Computed values

rhombohedral K2C8(BH4) (space group R3m) by PBEsol -> formation energy from the elements -0.19 eV/atom
orthorhombic FeAsO4 (space group Cmmm) by HSE06 -> formation energy from the elements -1.40 eV/atom; vs experiment: FeAsO4 (P21/c): formation enthalpy = -899 kJ/mol (298.15 K, calorimetry)